First-principles data

Crystal; Space group; Case; Theory; Remark; Result; observed
Al2Ge2Se3S; Fmm2; -; GGA-PBEsol; -; volume 21.9 Å³ per atom; -
Sn4NiAu; P4/mmm; -; HSE06 hybrid DFT; -; volume 22.6 Å³ per atom; -
In4GeS3; I4/mmm; -; r2SCAN meta-GGA; -; "lattice constant a 5.620 Å; lattice constant c 11.21 Å; density 5.892 g/cm³; mean distance to the nearest neighbour 2.792 Å; shortest distance from Ge to its first shell of neighbours 2.774 Å; longest distance from Ge to its first shell of neighbours 2.810 Å"; -
anatase (TiO2); -; biaxially strained by -0.8% in the (001) plane; GGA-PBEsol; -; "lattice constant a 3.743 Å; lattice constant c 9.686 Å; density 3.909 g/cm³; mean distance to the nearest neighbour 1.920 Å; shortest distance from O to its first shell of neighbours 1.920 Å; longest distance from O to its first shell of neighbours 1.994 Å"; unstrained TiO2 (anatase, I41/amd): a = 3.78, c = 9.51 Å (300 K), density = 3.9 g/cm³ (theoretical density)
BiLaO4; C2/c; -; TM; doubtful; hole mass (harmonic mean over directions) 2.259 m_e; -
CoIrV; P63/mmc; biaxially strained by -0.75% in the (0001) plane; GGA-PBEsol; -; calculated band gap 0.00 eV; -
TlKS3; Cmc21; -; r2SCAN meta-GGA; -; formation energy -0.64 eV per atom; -
SrCd2Al3; P6/mmm; -; GGA-PBEsol; -; "lowest optical phonon at the zone centre (negative if imaginary) 66.01 cm⁻¹; resistivity from phonons at 300 K (in the basal plane) 18.89 μΩ cm; resistivity from phonons at 300 K (along c) 15.34 μΩ cm; electron-phonon coupling constant λ 0.646; electrons' mean free path at 300 K 6.856 nm"; -
In4CuNi; P4/mmm; constrained to the NiAgIn4 lattice; PBEsol+DMFT; -; "largest lasting moment of a d shell in the paramagnet 0.049 μB; largest instantaneous moment of a d shell 0.955 μB; mass enhancement of the quasiparticles 1.100"; -
AgSc; Cmcm; -; HSE06 hybrid DFT; -; lowest optical phonon at the zone centre (negative if imaginary) 89.90 cm⁻¹; -
Sr2CN2ClBr; Cm; -; GGA-PBEsol; -; "shear modulus (Hill average) 16.55 GPa; Young's modulus (Hill average) 44.08 GPa; Poisson's ratio (Hill average) 0.331; longitudinal speed of sound in a polycrystal 4.242 km/s; transverse speed of sound in a polycrystal 2.130 km/s"; -
NbV5C2N4; Amm2; constrained to the Ta5NbC2N4 lattice; HSEsol; -; density of states within about 0.4 eV of the Fermi level 0.267 states/eV per atom; -